First-principles data

PBEsol+U run on Ba5SrTi4O14 [Amm2], 3 GPa (remark: doubtful) finished: hole mass (harmonic mean over directions) = 1.271 m_e
rev-vdW-DF2 run on Cd3Be2Se4Te [Imm2] finished: calculated band gap = 0.62 eV
rVV10 run on C16H22Br6F2As2Sn [P-1] finished: density = 2.506 g/cm³, mean distance to the nearest neighbour = 1.396 Å, lattice constant a = 7.689 Å, lattice constant b = 8.969 Å, lattice constant c = 10.66 Å, mean distance from the As site to its 2 nearest neighbours = 1.513 Å
GGA-PBEsol run on Sc3Hf2TaCo6 [Cmmm] finished: formation energy = -0.35 eV/atom
HSE run on Al3AsS3 [Cm] finished: calculated band gap = 2.38 eV
HSE run on BaCaAl4Se4Te4 [C222], +1.5% uniaxial strain along [010] finished: calculated band gap = 2.87 eV
r²SCAN run on La2Li3AlGa4 [P-4m2] finished: volume = 20.2 Å³/atom
HSE run on Mg2Hg2SSe3 [R3m] finished: formation energy = -0.85 eV/atom
PET-OMAD-S (machine-learned potential) run on In3AlP3As [Pm] finished: formation energy = -0.27 eV/atom
GGA-PBEsol run on MnGaSn [I4/mmm], nonmagnetic calculation finished: lattice constant a = 4.135 Å, lattice constant c = 11.67 Å, density = 8.102 g/cm³, mean distance to the nearest neighbour = 2.566 Å
MACE-MPA-0 (machine-learned potential) run on Ti3Fe2Pd [P4/mmm] finished: elastic constant C44 = 60.87 GPa, Poisson's ratio (Hill average) = 0.352, longitudinal speed of sound in a polycrystal = 5.400 km/s, transverse speed of sound in a polycrystal = 2.582 km/s, elastic Debye temperature = 359.9 K
r²SCAN run on AgZnTe2 [Amm2] finished: density of states within about 0.4 eV of the Fermi level = 0.520 states/eV per atom
GGA-PBEsol run on ZrNi2Ge3 [I4/mmm] finished: density of states within about 0.4 eV of the Fermi level = 0.410 states/eV per atom
PET-OMat-S+D3(BJ) (machine-learned potential) run on H5NCl2 [Imm2], +1.8% [010]/[001] shear strain finished: energy relative to the unstrained cell = 0.030 meV/atom, shear stress = 0.036 GPa
r²SCAN run on GaVO4 [C2/m] (remark: doubtful) finished: mean electron effective mass = 1.82 m_e
r²SCAN run on β-TaNO [P21/c], +2.25% [001]/[010] shear strain finished: calculated smallest direct gap = 2.566 eV; vs observed: unstrained TaNO (P21/c): smallest direct gap 2.67 eV (powder, optical)
PET-OMat-S (machine-learned potential) run on AuRhGeS4 [Imma], biaxial ε∥ = -1.5%, (100) plane finished: energy relative to the unstrained cell = 4.448 meV/atom, mean in-plane stress, positive in tension = -2.442 GPa
HSE06+D3(BJ) run on C10H8Br2Fe [P21], 4 GPa finished: calculated smallest direct gap = 4.969 eV
MACE-MPA-0+D3(BJ) (machine-learned potential) run on Cu2ZnGa2S5 [Cm] finished: bulk modulus = 81 GPa
MACE-MPA-0 (machine-learned potential) run on BaScCoO6 [P312] (remark: without LO-TO splitting) finished: highest zone-center phonon frequency = 606 cm-1
r²SCAN run on V4CrCN4 [I4mm], lattice parameters set to Ti4CrCN4 values (remark: doubtful) finished: net magnetic moment = 0.28 μB/atom
HISS run on YGe3 [I4/mmm], lattice parameters set to YSi3 values (remark: doubtful) finished: density of states within about 0.4 eV of the Fermi level = 0.304 states/eV per atom
revM11 run on PbHg2STe2 [Imm2] finished: calculated smallest direct gap = 5.086 eV
rVV10 run on CdPI [Cmcm] finished: volume = 31.7 Å³/atom